DFT results

At the DFT (r2SCAN) level, a (001)-oriented film of HfTa2C3 (about 10 Å thick ({110} on the underlying cubic axes)) shows a calculated band-gap energy of 0.00 eV.
At the vdW-DF level, the PdNiGe2 (010) surface (space group P2_1/m) (5.2 Å film) shows a calculated band-gap energy of 0.00 eV.
According to PBE+D3(BJ), a nanosheet of MoSeTe (space group P-3m1) (4 layers) has a calculated band-gap energy of 0.42 eV.
At the DFT (PBE) level, HfO2 (space group P42/nmc) shows a calculated band-gap energy of 4.83 eV. In the lab, HfO2 (monoclinic, P21/c) shows a band gap of 6.0 eV (approximate).
According to HSE06@PBE, the ilmenite-type lithium tantalate (11-20) surface (10.5 Å film) has a calculated band-gap energy of 5.89 eV. Experimentally, bulk LiTaO3 (R3c) has a band gap of 4.7 eV.
At the DFT (r2SCAN) level, AgGaSeTe (space group C2) shows a calculated band-gap energy of 0.74 eV.
According to DFT (PBE), the europium digermanide (11-20) surface (space group P6/mmm) (6.6 Å film) has a calculated band-gap energy of 0.00 eV.
According to DFT (r2SCAN), the tantalum pentoxide (010) surface (space group Cmmm) (19.7 Å film) has a calculated band-gap energy of 1.31 eV. As measured, bulk Ta2O5 (phase not stated) has a band gap of 4.0 eV.
According to DFT (PBE), the TiTaRu2 (110) surface (space group Fm-3m) (6.6 Å film) has a calculated band-gap energy of 0.00 eV.
At the rev-vdW-DF2 level, the ilmenite-type lithium niobate (10-11) surface (space group R-3) (8.7 Å film) shows a calculated band-gap energy of 3.61 eV. Experimentally, bulk LiNbO3 (R3c) has a band gap of 4.0 eV (approximate value).
At the DFT (PBEsol) level, rhombohedral aluminum carbide shows a calculated band-gap energy of 1.24 eV. Measurements on Al4C3 (R-3m) find a band gap of 2.3 eV (single crystal, optical absorption).
According to HSE06@PBE, Mg3ZnCd2S3Se3 (space group P31m) has a calculated band-gap energy of 2.59 eV.
At the DFT (r2SCAN) level, the chalcopyrite cadmium germanium arsenide (110) surface (space group I-42d) (8.4 Å film) shows a calculated band-gap energy of 0.80 eV. As measured, bulk CdGeAs2 (I-42d) has a band gap of 0.52 eV (298 K).
According to revPBE, a sheet of TaNbSn4Se12 has a calculated band-gap energy of 0.00 eV.
At the optB86b-vdW level, BaCaNb2O6 (space group P4/mmm) shows a calculated band-gap energy of 0.00 eV.
According to HSE06@PBE, the (11-20) surface of Cd2PI (space group P3m1) (8.7 Å film) has a calculated band-gap energy of 2.11 eV.
At the PBE0@PBE level, the (100) surface of Ge4S3Se5 (space group C2) (5.1 Å film) shows a calculated band-gap energy of 2.99 eV.
According to rev-vdW-DF2, Ge3SSeTe (space group Cm) (remark: doubtful: the gap is so narrow that the bands may be crossed or inverted) has a calculated band-gap energy of 0.09 eV.
At the DFT (PBEsol) level, the pyrite palladium diselenide (010) surface (6.3 Å film) shows a calculated band-gap energy of 0.00 eV. Experimentally, bulk PdSe2 (layered pentagonal, Pbca) has a band gap of 0.5 eV (optical transmission and reflection).
At the DFT (PBEsol) level, the 3C-aluminum nitride (110) surface (7.7 Å film) shows a calculated band-gap energy of 2.32 eV. As measured, bulk AlN (zincblende, F-43m) has a band gap of 5.4 eV (298 K).
According to rVV10, the InAlP2 (110) surface (space group Pmc2_1) (10.4 Å film) has a calculated band-gap energy of 1.39 eV. As measured, Al0.5In0.5P (alloy, F-43m) has a smallest direct gap of 2.69 eV (film, 5 K).
According to SCAN, Sn4S5Se3 (space group Cm) has a calculated band-gap energy of 0.74 eV. When SnS1.25Se0.75 (alloy, P-3m1) is measured, the optical gap is 1.71 eV (300 K, piezoreflectance).
At the DFT (PBE) level, the (11-20) surface of In4AlP3As2 (space group R3m) (6.3 Å film) shows a calculated band-gap energy of 0.65 eV.
At the HSE06@PBE level, NbPO5 (space group P4/nmm) shows a calculated band-gap energy of 5.31 eV.
According to HSE06@PBE, the Ga4AlAs5 (100) surface (space group Imm2) (8.1 Å film) (remark: doubtful: the k-points may have missed a band edge, or a crossing of bands) has a calculated band-gap energy of 1.63 eV. As measured, Al0.2Ga0.8As (alloy, F-43m) has a band gap of 1.76 eV (film, low temperature, -400 mV bias, photocurrent onset).
According to DFT-LDA, a nanosheet of α-mercuric iodide (1 layer) has a calculated band-gap energy of 1.82 eV. In the lab, bulk HgI2 (P42/nmc) shows a band gap of 2.13 eV (300 K).
At the hybrid DFT (HSE06) level, Pb2ZrTiO6 (space group P4mm) shows a calculated band-gap energy of 3.50 eV.
According to HSEsol, a nanosheet of BiSbI6 has a calculated band-gap energy of 2.87 eV.
According to DFT (PBE), the (010) surface of IrNiSi2 (space group Pmc21) (17.9 Å film) has a calculated band-gap energy of 0.00 eV.
According to revPBE, the HfTi2C3 (10-10) surface (space group P-3m1) (8.2 Å film) has a calculated band-gap energy of 0.00 eV.
At the PBE0@PBE level, the lanthanum yttrium oxide (11-20) surface (space group P3m1) (3.8 Å film) shows a calculated band-gap energy of 5.03 eV.
At the HSEsol level, Rb2MgZnH6 (space group Fm-3m) shows a calculated band-gap energy of 1.17 eV.